First-principles data

- IrAlSi6 (R-3, rhombohedral), gap: HSE06, wavelength: 633, thickness: 500: an independent-particle absorption spectrum (r2SCAN, shifted to HSE06's gap) computed offset of the absorption edge above Eg 0.64 eV, index of refraction n for 633 nm light 5.91, double refraction for 633 nm light 0.518
- TiRe4N3 (P63/mmc, hexagonal): DFT (r2SCAN) atomic volume 11 Å³ per atom
- CsScP2Se6 (P312, trigonal): r2SCAN+rVV10 crystal density 3.59 g/cm³, cohesive energy of the solid 3.70 eV atom⁻¹
- In6Ga4Te25 (C2/m, monoclinic): r2SCAN+rVV10 computed Kane parameter Ep for the transition across the lowest direct bandgap 0.00 eV
- Ti2SnO6 (P321): DFT (r2SCAN) magnetic moment per atom 0.0 μ_B/atom
- PrBr2 (I4/mmm, tetragonal): rev-vdW-DF2 atomic volume 29 Å³ per atom
- Tb7P2S6 (Fm-3m): DFT (r2SCAN) heat of formation -2.3 eV atom⁻¹
- LuTi2B4C (R-3m, rhombohedral): DFT (r2SCAN) r2SCAN resistivity of a square wire of width 8 nm at 300 K 25.0 μΩ·cm
- Nb2CN (R-3m, rhombohedral): DFT (r2SCAN) magnetic moment per atom 0.0 μ_B/atom
- Hg3TeO6 (R-3, rhombohedral), temperature: 300: Boltzmann equation in PET-OMat, on a structure that the potential relaxed and DFT didn't mean lattice thermal conductivity κL at 300 K (BTE, machine learning potential) 2.78 W/m-K, largest principal value of the lattice thermal conductivity tensor at 300 K (machine learning interatomic potential, phonon BTE) 3.09 W/m-K, Boltzmann-transport lattice thermal conductivity κl along the poorest-conducting direction at 300 K from a machine-learned force field 2.14 W/m-K, max-to-min anisotropy ratio of the phonon thermal conductivity at 300 K from BTE calculations with a machine-learned force field 1.45, direction-averaged LTC in the isotopically pure limit at 300 K (MLP-based phonon BTE) 2.79 W/m-K, MLIP-BTE average phonon linewidth normalized by frequency at 300 K 2.09 %
- RbSnGeSbTe (P42, tetragonal): hybrid DFT (HSE06) heat of formation -0.3 eV atom⁻¹
- Hf4CN3 (R-3m, rhombohedral), compare: mixture: RPBE against the same mixture relaxed again RPBE energy relative to the mixture of competing phases 15 meV/atom
- CuBS2 (Cc, monoclinic): DFT (r2SCAN) bulk modulus 72 GPa
- CaPt3O6 (Immm, orthorhombic): DFT (r2SCAN) lattice thermal conductivity κa at 300 K from r2SCAN BTE calculations 12.94 W/m-K, BTE-calculated b-direction phonon thermal conductivity κph at 300 K in r2SCAN 12.50 W/m-K, c-axis lattice thermal conductivity at 300 K from the Boltzmann transport equation with r2SCAN 10.56 W/m-K, thermal-conductivity-weighted median phonon mean free path at 300 K from r2SCAN BTE calculations 65.1 nm, κL (avg., isotopically pure, 300 K, r2SCAN-BTE) 12.07 W/m-K, fractional four-phonon contribution to the inverse lifetime of heat-carrying phonons at 300 K from Boltzmann transport theory at the r2SCAN level 7.3 %
- RbTiO(NO3)3 (P21, monoclinic): r2SCAN+rVV10 bulk modulus 21 GPa
- Pb4Cu2Se3S2 (C2/m), no spin: DFT (r2SCAN) computed direct band gap 0.46 eV
- Cs4Pd (Im-3m): r2SCAN+rVV10 plasma frequency along the a axis 1.17 eV, b-axis plasma frequency 1.17 eV, plasma frequency for light polarized along c 1.17 eV, largest principal plasma frequency 1.17 eV
- Na3Ag2AuS3 (Fddd, orthorhombic): r2SCANh heat of formation -0.8 eV atom⁻¹
- VSi2 (Ccce, orthorhombic): DFT (r2SCAN) heat of formation -0.5 eV atom⁻¹ [measured: VSi2 (hexagonal, P6222): formation enthalpy = -125.6 kJ/mol, or -0.4339 eV/atom]
- BiSbTe3 (P21/m, monoclinic): r2SCAN+rVV10 bulk modulus 29 GPa
- Cu8GeTeS5 (Pmn21, orthorhombic): DFT (r2SCAN) atomic volume 17 Å³ per atom
- Zr2TiS3Cl3 (Pmmn, orthorhombic): r2SCAN+rVV10 maximum local magnetic moment 0.98 Bohr magnetons, magnetisation μ0M 0.00 T, magnitude of the spin polarization at the Fermi level 0.00 %, energy of the lowest non-ferromagnetic order relative to the ferromagnetic state -38 meV per magnetic atom
- Ti4Ir3 (C2/m, monoclinic), start: r²SCAN: G0W0@r2SCAN inelastic lifetime τ of 2 eV electrons in the G0W0 approximation 3.7 fs, electron inelastic mean free path λ at 2 eV in the G0W0 approximation 0.8 nm, G0W0 hole lifetime at 2 eV 8.1 fs, hole IMFP at 2 eV (G0W0) 3.2 nm, electron inelastic mean free path λ at 5 eV in the G0W0 approximation 0.7 nm
- BaCd2As2 (I4/mmm, tetragonal), carriers: both: hybrid DFT (HSE06) smallest HSE06 direct gap between the top two valence bands near the band edge 0.71 eV, electron–hole directional contrast (HSE06) 90.2, larger of the average electron and hole effective masses in HSE06 0.30 mₑ
- InAl2BiSb2 (Imm2, orthorhombic): r2SCAN+rVV10 magnetic moment per atom 0.0 μ_B/atom
- Ta5SiSb2 (I4/mcm), (110) surface: r2SCAN+rVV10 surface energy per unit area 1.7 J/m^2
- RuAl2 (I4/mmm, tetragonal), temperature: 300: Boltzmann equation in PET-MAD, on a structure that the potential relaxed and DFT didn't (remark: without scattering by electrons) mean lattice thermal conductivity κL at 300 K (BTE, machine learning potential) 20.26 W/m-K, largest principal value of the lattice thermal conductivity tensor at 300 K (machine learning interatomic potential, phonon BTE) 20.60 W/m-K, Boltzmann-transport lattice thermal conductivity κl along the poorest-conducting direction at 300 K from a machine-learned force field 20.09 W/m-K, max-to-min anisotropy ratio of the phonon thermal conductivity at 300 K from BTE calculations with a machine-learned force field 1.03, direction-averaged LTC in the isotopically pure limit at 300 K (MLP-based phonon BTE) 21.48 W/m-K, MLIP lattice thermal conductivity in the a direction at 300 K from the phonon BTE 20.09 W/m-K [measured: RuAl2 (Fddd): thermal conductivity = 13 W/(m K) (polycrystal, 89% dense, 295 K, total conductivity of a poor electrical conductor)]
- ZrSn2O6 (Cmmm, orthorhombic): DFT (PBEsol) crystal density 6.32 g/cm³, formation energy with respect to competing phases 30 meV/atom
- Tc3N2(01-12) surface (R-3m, rhombohedral): DFT (r2SCAN) vacuum work function 4.8 eV
- (SF3)(BF4) (F23), element: S: the Bethe-Salpeter equation for an X-ray absorption spectrum (on r2SCAN's bands) σ_abs at the first S K-edge XAS peak (BSE) 1.55 Mb
- RbMn4O8 (C2/m, monoclinic): DFT (r2SCAN) crystal density 3.67 g/cm³, formation energy with respect to competing phases 29 meV/atom, cohesive energy of the solid 4.85 eV atom⁻¹
- NbO2 (C2/m, monoclinic): r2SCAN+rVV10 crystal density 6.02 g/cm³, formation energy with respect to competing phases 7 meV/atom, cohesive energy of the solid 6.99 eV atom⁻¹, DOS at the Fermi level 0.01 per eV per atom [measured: NbO2 (I41/a): density = 5.9 g/cm³ (single crystal, 293 K); NbO2 (tetragonal, I41/a): cohesive energy = 6.9272 eV per atom (0 K)]